Computed values

Within DFT-r2SCAN, monoclinic Co2Mg3Y4 (P2/m, #10) (-0.75% uniaxial strain along [100]) is found to have a longest distance from Y to its first shell of neighbours of 2.910 Å and a mean transverse strain of 0.293 %.
Rh2Cu7 (Fmmm) was studied in DFT-HSE06, where its density of states within about 0.2 eV of the Fermi level equals 0.437 states/eV per atom.
Within rVV10, orthorhombic C4H4I2ZnN2 (Imma, #74) (at 3 GPa) is found to have a lattice constant a of 7.181 Å, a lattice constant b of 7.717 Å, a lattice constant c of 12.60 Å, a density of 3.800 g/cm³, a mean distance to the nearest neighbour of 1.476 Å and a shortest distance from C to its first shell of neighbours of 1.085 Å.
monoclinic N3NbSr2 (C2/c, #15) (+2% biaxial strain in the (001) plane) was studied in DFT-HSE06, where its longest distance from Sr to its first shell of neighbours equals 2.826 Å and its strain normal to the (001) plane equals -1.181 %.
trigonal O8U3 (P-31m, #162) was studied in DFT-PBEsol, where its volume equals 13.3 Å³ per atom. Experiment gives it a volume of 15.12 Å³/atom (diffraction).
Within DFT-PBEsol, tetragonal CoCu3Sc4 (P4/mmm, #123) is found to have a volume of 16.1 Å³ per atom.
Within PET-MAD-S 1.6 (machine-learned potential), monoclinic Fe2Ge2Mg2N (C2/m, #12) (+1% biaxial strain in the (010) plane) is found to have an energy relative to the unstrained cell of 1.052 meV/atom and a mean in-plane stress, positive in tension of 1.246 GPa.
triclinic Ga2S2SeTeZn (P1, #1) (+0.8% uniaxial strain along [001]) was studied in SCAN+rVV10, where its median energy of the optical transitions equals 5.382 eV.